First-principles data

1. MoAs2 in I4/mmm: rev-vdW-DF2 density of states within about 0.2 eV of the Fermi energy 0.698 states/eV per atom, Fermi-surface average of v_F 5.340 10⁵ m/s
2. PbSi2CGe2 in P3m1: PBE (remark: doubtful) density of states within about 0.2 eV of the Fermi energy 0.312 states/eV per atom
3. SrMg4Ti in P-6m2: SevenNet-l3i5 (machine-learned potential) volume per atom 26.7 Å^3/atom
4. ZrS2, free-standing 2D crystal, ΔL/L_0 = +4.8% along the in-plane direction orthogonal to a shortest lattice vector, other dimensions clamped: GFN1-xTB (tight binding) strain energy per atom 14.17 meV per atom, uniaxial stress (tension positive) 2.210 N/m
5. AlB2N3 in Cm: rev-vdW-DF2 unit-cell parameter a 5.764 Å, lattice parameter b 2.641 Å, lattice parameter c 7.036 Å, density ρ 2.873 g/cm³, average nearest-neighbour interatomic distance 1.543 Å, conventional-cell β 102.1 deg
6. InNbO2S2 in P2_1: PBE hole conductivity effective mass (directional harmonic mean) 1.512 m₀
7. Co9S8 in Fm-3m: r²SCAN volume per atom 13.5 Å^3/atom; vs lab value: volume 14.39 Å³/atom (diffraction)
8. Ga2AlP3 in Cmc2_1, biaxial ε_∥ = +1.6%, (100) plane: PET-OMat-S (machine-learned potential) strain energy per atom 5.565 meV per atom, average in-plane stress (σ_xx + σ_yy)/2 (tensile > 0) 2.632 GPa
9. AgNaO in P4/mmm: SevenNet-0 (machine-learned potential) volume per atom 16.3 Å^3/atom; vs lab value: AgNaO (I-4m2): volume 17.37 Å³/atom (diffraction)
10. NaLaO2 in I4_1/amd: MACE-MPA-0 (machine-learned potential) volume per atom 16.6 Å^3/atom
11. InGa3N3As in P3m1: PBEsol density ρ 6.157 g/cm³, average nearest-neighbour interatomic distance 2.041 Å, unit-cell parameter a 3.439 Å, lattice parameter c 11.61 Å, mean distance d_avg of the 4 nearest atoms from the N site 2.066 Å
12. Hf2MoNb2N5 in I4mm: PET-OMAD-S (machine-learned potential) ΔE_f -1.33 eV/atom
13. TiSnS2Se2, free-standing 2D crystal: PBEsol density of states within about 0.2 eV of the Fermi energy 0.154 states/eV per atom
14. Be3MgO4 in Pm: PBE (remark: doubtful: it includes the strain energy of another functional's geometry) ΔE_f -2.56 eV/atom
15. Al4P3As in Amm2, +2.4% uniaxial strain along [010]: GW (G0W0 from PBE) computed VBM–CBM gap 2.01 eV
16. SiO2 in Fddd, +3.6% uniaxial strain along [001]: PBEsol unit-cell parameter a 4.668 Å, lattice parameter b 9.349 Å, lattice parameter c 15.33 Å, density ρ 2.386 g/cm³, average nearest-neighbour interatomic distance 1.619 Å, shortest bond length from O to its first coordination sphere 1.614 Å; vs lab value: unstrained SiO2 (hexagonal quartz-like): density 2.65 g/cm³